DFT results

DFT-LDA run on BO₃V (#167), using the CrBO₃ cell parameters finished: density of states within about 0.2 eV of the Fermi level = 0.408 states/eV per atom, spin polarisation near the Fermi level = 100 %, largest spin moment on one atom = 1.865 μB
vdW-DF2 run on Nb₂PdS₃Se₃ (#8), under uniaxial strain of -1.6% in the [010] direction finished: volume = 23.3 Å³ per atom
MACE-MPA-0 (machine-learned potential) run on CsCl-type AlPd, biaxial ε∥ = +0.5%, (110) plane finished: volume = 14.4 Å³ per atom
DFT (PBE) run on MnGa2S4 (I-4), spins alternating (110) planes (remark: doubtful: it includes the strain energy of another functional's geometry) finished: energy relative to the ferromagnetic start = -3.92 meV per Mn atom
PBE+D3(BJ) run on GeSiAs2Cl2 (C2) finished: energy of formation = -0.15 eV per atom
r2SCAN meta-GGA run on GeHfO₈Ti₂ (#25) (remark: doubtful: it includes the strain energy of another functional's geometry) finished: energy of formation = -2.89 eV per atom
r2SCAN meta-GGA run on As₂Ga₅P₂Sb (#44) finished: mean electron mass = 0.08 electron masses
RPBE run on Zn2SnO4 (Pbam) finished: mean electron mass = 0.16 electron masses [expt.: Zn2SnO4 (Fd-3m): electron mass = 0.23 m_e]
DFT (PBEsol) run on Mn₂OS (#166), AFM stacking of FM (10-11) layers finished: density = 5.128 g/cm³, mean distance to the nearest neighbour = 2.282 Å
WC run on alpha-quartz GeO₂, [1-100] axis strained by +1.5%, remaining dimensions unchanged finished: energy relative to the unstrained cell = 0.549 meV/atom, uniaxial stress, positive in tension = 0.843 GPa
DFT (PBEsol) run on AlN (Fm-3m), -2% biaxial strain in the (111) plane finished: lattice constant a = 3.996 Å, density = 4.269 g/cm³, mean distance to the nearest neighbour = 1.998 Å, shortest distance from Al to its first shell of neighbours = 1.998 Å, longest distance from Al to its first shell of neighbours = 1.998 Å, strain normal to the (111) plane = 0.335 % [expt.: unstrained AlN (Fm-3m): a = 4.045 Å (powder); unstrained AlN (wurtzite, P63mc): density = 3.3 g/cm³ (298 K)]
DFT (PBE) run on TaSiC2 (P3m1), P3m1 order with 38% unlike pairs finished: density of states within about 0.4 eV of the Fermi level = 0.324 states/eV per atom, energy relative to the P3m1 order with 25% unlike pairs = 49.92 meV/atom
DFT (PBEsol) run on HfO₈Ti₂Zr (#89), under uniaxial strain of -3% in the [110] direction finished: mean electron mass = 3.14 electron masses
DFT (PBEsol) run on Mn3Ni3Sn2 (P4mm) finished: density of states within about 0.2 eV of the Fermi level = 0.688 states/eV per atom, spin polarisation near the Fermi level = -8.51 %, largest spin moment on one atom = 2.793 μB
PBEsol+D3(BJ) run on InLaN₂ (#123) finished: computed band gap = 0.00 eV
HSE06 hybrid DFT run on LuCrO3 (Pnma), +3% biaxial strain in the (001) plane (remark: not the ground state) finished: net moment = 0.60 μB per atom
PET-MAD-S 1.6 (machine-learned potential) run on Al₂BGaSb₄ (#156) finished: energy of formation = 0.03 eV per atom
DFT-LDA run on AuBaLaSi₃ (#38) finished: density of states within about 0.4 eV of the Fermi level = 0.517 states/eV per atom
PET-MAD-S 1.6+D3(BJ) (machine-learned potential) run on I₂SSb₂Se (#11), under uniaxial strain of -2.4% in the [001] direction finished: energy relative to the unstrained cell = 1.147 meV/atom, uniaxial stress, positive in tension = -0.515 GPa
PBE+D3(BJ) run on HfSe₂ (#225) finished: density = 8.155 g/cm³, mean distance to the nearest neighbour = 2.812 Å, lattice constant a = 6.495 Å, shortest distance from Hf to another atom = 2.812 Å [expt.: HfSe2 (P-3m1): density = 7.46 g/cm³]
GFN1-xTB (tight binding) run on AlGa₅P₆ (#6), biaxially strained by +3% in the (001) plane, cell otherwise fixed finished: energy relative to the unstrained cell = 19.66 meV/atom, mean in-plane stress, positive in tension = 4.377 GPa
DFT (PBE) run on AlBP2 (Cm) finished: mean distance from the P site to its first shell of neighbours = 1.904 Å
r2SCAN+rVV10 run on Hf₂N₃Nb (#164), under uniaxial strain of +4.5% in the [0001] direction finished: density of states within about 0.2 eV of the Fermi level = 0.320 states/eV per atom
DFT (PBE) run on RbKSb2O6 (P4/mmm) finished: computed band gap = 0.00 eV